Calculated properties

compound  symmetry  method  shear elastic modulus [GPa]  elastic modulus (E) [GPa]  Poisson's ratio ν  density [g/cm^3]  hydrostatic bulk modulus [GPa]  universal anisotropy factor AU  experimental value
Fe₃ScSi₂  P6/mmm  DFT-r2SCAN  105  256  0.22  5.54  151  0.14  -
GaMg₂Ni₃  P6₃/mmc  DFT-r2SCAN  65.8  168  0.28  6.04  126  0.16  -
BeS₂Zn  I-42d  DFT-r2SCAN  50.1  126  0.26  3.42  87.5  0.58  -
AuSSn₂  R-3m  DFT-r2SCAN  23.6  63.2  0.34  8.46  63.9  1.8  -
Ba₂CoO₆Re  Fm-3m  r2SCAN+U  63.3  165  0.30  7.71  141  0.69  -
elemental phosphorus  Amm2  r2SCAN+rVV10  16.4  40.4  0.23  2.40  16.6  6.3  P (phase not stated): density 1.82 g/cm³ (300 K); P (red): bulk modulus 10.9 GPa (298 K); P (white, I-43m): shear modulus 1.77 GPa, Young's modulus 4.61 GPa, Poisson's ratio 0.335
Sr3Zn2In2Ge4  P-3m1  DFT-r2SCAN  35.8  86.6  0.21  5.42  48.6  0.33  -
AsSc₄Se₃  I4/mmm  DFT-r2SCAN  51.5  129  0.25  5.00  87.6  0.99  -
GeHfIr  Pnma  DFT-r2SCAN  95.8  250  0.30  14.9  210  0.07  -
Ag₄Al₂Ga  P3m1  DFT-r2SCAN  30.7  83.4  0.36  7.90  98.9  0.34  -
NiAs-type TiSb  P63/mmc  DFT-r2SCAN  47.9  123  0.28  6.39  94.8  2.0  -
copper oxoselenite  P2₁/c  DFT-r2SCAN  29.5  76.0  0.29  5.08  58.0  0.51  Cu2O(SeO3) (cubic, P213): bulk modulus 74.8 GPa (quoted from earlier high-pressure experiment)
Ag₂BaGeS₃Te  P1  r2SCAN+rVV10  15.2  39.9  0.31  5.31  31.6  1.1  -
YZn2Al  Cmcm  DFT-r2SCAN  36.7  95.0  0.29  5.31  75.9  0.92  -
Mo₇Nb  P4/mmm  DFT-r2SCAN  119  309  0.30  9.98  260  0.32  -
HfGeVO6  P42nm  r2SCAN+U  121  311  0.28  6.97  234  1.0  -